First-principles data

Calculations on cubic PbCsI3 with r2SCAN yield a hole mass (harmonic mean over directions) of 0.153 m_e.
Calculations on Hf2CN (No. 164) with r2SCAN yield a density of states within about 0.2 eV of the Fermi level of 0.255 states/eV per atom and a mean Fermi velocity of 6.093 10⁵ m/s.
With SevenNet-l3i5 (machine-learned potential), we obtain for AgCo2Ir (110) (No. 47) (6.4 Å thick) a surface energy of 1.91 J/m2.
With r2SCAN, we obtain for rock salt PbTe (110) (No. 225) (4.6 Å thick) a calculated band gap of 1.40 eV. In the lab, bulk PbTe (rock salt, Fm-3m) shows a band gap of 0.19 eV (4 K, earlier experiment).
Calculations on Cu2Ni (311) (No. 225) (11.4 Å thick) with MEAM (force field) yield a surface energy of 1.21 J/m2.
With PBE+D3(BJ), we obtain for Ga4Te2SeS (P3m1) an energy of formation of -0.42 eV/atom.
With PBE, we obtain for Zr4CN3 (No. 221) a density of states within about 0.4 eV of the Fermi level of 0.280 states/eV per atom.
Calculations on the Ta_Te defect in WTeO6 (No. 148) (biaxially strained by +1% in the ordered crystal's own (0001) plane, 1 out of 4) with PBE yield a lattice constant a of 5.223 Å, a lattice constant c of 13.35 Å, a mean distance from the doped site to its 6 nearest neighbours of 1.969 Å and a change in volume per atom of 1.273 %.
Calculations on SnGe2CSi8 (No. 8) with PET-OMat-S (machine-learned potential) yield a bulk modulus of 82 GPa.
With PBEsol, we obtain for the (110) surface of HfZrO4 (I41/a) (5.4 Å film) an ionization energy of 5.21 eV.
With PBE, we obtain for the Al_P⁰ defect in Al2In2N3P (No. 8) (32-atom supercell, elemental reference states) (remark: doubtful: it includes the strain energy of another functional's geometry) a defect formation energy of 4.01 eV.
With PBEsol, we obtain for AlGaSe3 (No. 161) a shear modulus (Hill average) of 31.65 GPa, a Young's modulus (Hill average) of 83.61 GPa, an elastic constant C11 of 130.1 GPa, an elastic constant C12 of 63.04 GPa, an elastic constant C13 of 45.30 GPa and an elastic constant C33 of 133.2 GPa.
With PBE+D3(BJ), we obtain for a sheet of CdZnCl4 (C2/m) (1 layer) an electron affinity of 3.76 eV.
With PBE0@PBE, we obtain for α-quartz GeO2 (0001) (No. 154) (7.6 Å thick) a calculated smallest direct gap of 5.244 eV. Experimentally, bulk GeO2 (hexagonal, quartz type, P3121) has a band gap of 6.6 eV.
Calculations on the (11-20) surface of NbSiC2 (R3m) (8.0 Å film) with r2SCAN+rVV10 yield a work function of 4.07 eV.
Calculations on Ga2In4As5P (No. 8) with HSE06 (remark: doubtful: it includes the strain energy of another functional's geometry) yield an energy of mixing from In2GaP3 and In2GaAs3 in the Imm2 structure of 5.391 meV/atom.
With PBEsol, we obtain for the Pt_Ni⁰ defect (site 4 of 5) in Ni5Pt2IrSi8 (No. 6) (32-atom supercell, elemental reference states) a defect formation energy of -0.24 eV.
Calculations on the Ru_Ge⁰ defect in Ru4GeSi3 (No. 146) (32-atom supercell, elemental reference states) with r2SCAN yield a defect formation energy of 2.25 eV.
With PET-MAD-S 1.6+D3(BJ) (machine-learned potential), we obtain for Sc5In2N7 (No. 12) an elastic Debye temperature of 715.0 K.
Calculations on BaSrCu4O4 (I-4m2) with rSCAN (remark: doubtful: it includes the strain energy of another functional's geometry) yield an energy of mixing from SrCu2O2 and BaCu2O2 in the I41/amd structure of 10.74 meV/atom.
With r2SCAN, we obtain for the Li_i⁰ defect in RhLi4H4 (No. 87) (periodic cell with 36 atoms) a density of states within about 0.4 eV of the Fermi level of 0.137 states/eV per atom.
Calculations on a 2D slab of ZnMgI4 (No. 10) (1 ML) with r2SCAN+rVV10 yield a hole mass (harmonic mean over directions) of 0.516 m_e.
With PBEsol, we obtain for NbTi3 (No. 139) a lattice constant a of 3.904 Å, a lattice constant c of 8.804 Å, a density of 5.854 g/cm³, a mean distance to the nearest neighbour of 2.760 Å and a shortest distance between two atoms of 2.760 Å.
Calculations on A7 Sb (0001) (14.7 Å thick) with WC yield a density of states within about 0.2 eV of the Fermi level of 0.115 states/eV per atom.
With LDA, we obtain for MoMnO4 (001) (No. 13) (4.7 Å thick) (remark: not the ground state; doubtful) a largest spin moment on one atom of 2.899 μB.
With PBEsol, we obtain for rock salt PbSe (110) (8.7 Å thick) an ionization energy of 4.76 eV.
With PBE+D3(BJ), we obtain for a sheet of Y2GeI2 (R-3m) (3 layers) a cleavage energy of 0.26 J/m2.
With MACE-MPA-0 (machine-learned potential), we obtain for BiIn2Te3 (No. 164) an energy of formation of -0.29 eV/atom.
Calculations on the Se_Br defect in CsCl-type KBr (site fraction 1/16) with LDA (remark: doubtful: it includes the strain energy of another functional's geometry) yield a substitution energy of 3.44 eV.
With WC, we obtain for the v_In⁰ defect in AlIn2As3 (No. 119) (30-atom supercell, elemental reference states) (remark: doubtful: it includes the strain energy of another functional's geometry) a defect formation energy of 3.36 eV.
With PBE, we obtain for FeO (No. 225) a density of states within about 0.4 eV of the Fermi level of 0.773 states/eV per atom, a spin polarisation near the Fermi level of -89.51 % and a largest spin moment on one atom of 3.619 μB. When it is measured, the ordered moment is 4.03 μB (for Fe, for the composition Fe₀.₉₉O, at 8 K, by neutron diffraction, on a powder).
With LDA, we obtain for the S_N defect (next to 4 Hf and 2 Zr) in Zr3Hf3C2N2 (No. 1) (site fraction 1/6) a lattice constant a of 3.272 Å, a lattice constant b of 5.668 Å, a lattice constant c of 8.012 Å, a mean distance from the doped site to its 6 nearest neighbours of 2.422 Å and a change in volume per atom of 2.583 %.